First-principles data

Sc2C in P-3m1, at 4 GPa by DFT-LDA → calculated band gap 0.00 eV
HfPt2S2Se4 in P3m1, at 1 GPa by HSE12s → calculated band gap 0.49 eV
SnIn6Te10 in R-3m, on the lattice of SnSb6Te10 by r²SCAN+D3(BJ) → calculated band gap 0.00 eV
Ti₂IrCo in No. 166 by HSE12s → calculated band gap 0.00 eV
ZrIr₃Ge₂Si₂ in No. 6 by r²SCAN+rVV10 → calculated band gap 0.00 eV
Sc₄Co₂PdZn in No. 166, AFM, alternating (101̄0) planes by r2SCAN meta-GGA → calculated band gap 0.00 eV
AgGaS₂ in No. 166, with the lattice vectors of AgInS₂ by HSE06 hybrid DFT → calculated band gap 0.74 eV; vs measured: unstrained AgGaS2 (I-42d): band gap 2.7 eV (300 K, thermal gap)
CaAgBi in P-6m2, on the lattice of CaAgSb by GAM (remark: doubtful: it relaxed to a cell whose proportions differ from the given one's by over 8%) → calculated band gap 0.00 eV
Ga₄NP₂As in No. 156 by SG4 → calculated band gap 0.00 eV
AlRhCu₂Ni₂ in No. 44 by HISS → calculated band gap 0.00 eV
PbCdSTe in No. 160 by HSE06 hybrid DFT → calculated band gap 0.64 eV
Sr₄MgZnSb₄ in No. 8, +0.75% biaxial strain parallel to (001) by HSE06 hybrid DFT → calculated band gap 1.14 eV
Hf₃PdO in No. 63 by DFT (PBEsol) → calculated band gap 0.00 eV
In₇GaSe₅S₃ in No. 156, at 1.5 GPa by HSE06+D3 → calculated band gap 1.21 eV
LuVPO in Pmma by r²SCAN+D3(BJ) → calculated band gap 0.38 eV
Ti2TaOs in P4/mmm by r2SCAN meta-GGA → calculated band gap 0.00 eV
AgGa₄AlSe₈ in No. 111 by PBEsol+D3(BJ) → calculated band gap 0.48 eV
γ-GaSe, at 3 GPa by DD-r²SCANH → calculated band gap 1.73 eV; vs measured: GaSe (R3m) at ambient pressure: band gap 2.01 eV (295 K, photoluminescence peak)
BaEu₂Cu₆Al₃ in No. 12, +2.4% biaxial strain parallel to (010) by HSE12s → calculated band gap 0.00 eV
Sc₂TeS in No. 160, -1% biaxial strain parallel to (101̄0) by r2SCAN meta-GGA → calculated band gap 0.00 eV
CO₂ in No. 136, at 2 GPa by evGW0@PBEsol → calculated band gap 10.73 eV
FeTi2Si2 in Immm by TM → calculated band gap 0.00 eV
RuCo₂NiAl₂ in No. 156, at 7.5 GPa by PBEsol+DMFT → calculated band gap 0.00 eV
LaPtSn in No. 216 by HSE06 hybrid DFT → calculated band gap 0.00 eV